Simulation summary

PBEsol run on rhombohedral antimony, biaxially strained by -1% in the (10-10) plane (remark: doubtful) finished: density of states within about 0.2 eV of the Fermi energy = 0.091 states/eV per atom, Drude plasma energy ħω_p averaged over directions = 2.619 eV, orientation-averaged ρλ product = 73.77 10⁻¹⁶ Ω m²
PBEsol run on Al3N2As (P3m1) finished: formation energy per atom = -0.75 eV atom⁻¹
PBEsol run on alane (R-3c, No. 167), at 1.5 GPa finished: average volume per atom = 7.7 Å³/atom; vs experiment: AlH3 (Pnnm) at ambient pressure: volume 9.52 Å³/atom (293 K, diffraction)
PBEsol run on TaAl (P4/mmm) finished: density of states within about 0.2 eV of the Fermi energy = 0.382 states/eV per atom, mean magnitude of the group velocity on the Fermi surface = 6.036 10⁵ m/s, Drude plasma energy ħω_p averaged over directions = 5.430 eV, ω_p (basal plane) = 4.756 eV, ħω_p,c = 6.574 eV, orientation-averaged ρλ product = 12.56 10⁻¹⁶ Ω m²
HSE06@PBE run on wurtzite beryllium sulfide (P6_3mc, No. 186) finished: calculated min. direct gap = 6.269 eV
LDA run on zinc silicon nitride (R-3m, No. 166), biaxially strained by +1.6% in the (0001) plane (remark: doubtful) finished: effective mass of electrons = 0.43 m_e
PBEsol run on CuAu-ordered Ga0.5Al0.5N (P-4m2, No. 115) finished: shear sound speed (polycrystalline) = 4.848 km/s, Θ_D (elastic) = 723.1 K
PBEsol run on MgCdHgS3 (P3m1, No. 156) finished: bulk modulus B_0 = 60 GPa
PBEsol run on TiGe3 (I4/mmm) (remark: doubtful: the cell is unstable against strain in DFT) finished: C11 = 117.1 GPa, C12 = 139.3 GPa, C13 = 62.02 GPa, C33 = 128.8 GPa, C44 = -21.04 GPa
PET-MAD-S 1.6 (machine-learned potential) run on HgCdS2 (P3m1) finished: average κ_L at room temperature = 1.543 W/m-K, 300 K lattice thermal conductivity (LTC) transverse to the c axis = 1.721 W/m-K, lattice thermal conductivity κ_L along c at room temperature = 1.188 W/m-K, κ_l,avg (300 K, no isotope scattering) = 1.560 W/m-K
LDA run on zinc-blende Si0.5Ge0.5, biaxially strained by +1% in the (001) plane finished: m_h* (harmonic average over directions) = 0.155 m_e, E_strained − E_unstrained = 2.067 meV per atom, direction-averaged in-plane stress σ_ip (positive for tension) = 1.585 GPa
PET-OMAD-S (machine-learned potential) run on ordered Al0.75Ga0.25Sb (P-43m, No. 215) finished: average volume per atom = 29.0 Å³/atom
LDA run on TiWRuAl (F-43m, No. 216) finished: average volume per atom = 14.2 Å³/atom
PBEsol run on ordered Hg0.5Zn0.5Te (P-4m2, No. 115) finished: formation energy per atom = -0.24 eV atom⁻¹
MACE-MPA-0 (machine-learned potential) run on CuAl2-type CuIn2 (I4/mcm) finished: average volume per atom = 20.3 Å³/atom
PBE run on Nb2C (P-3m1) finished: density of states within about 0.2 eV of the Fermi energy = 0.461 states/eV per atom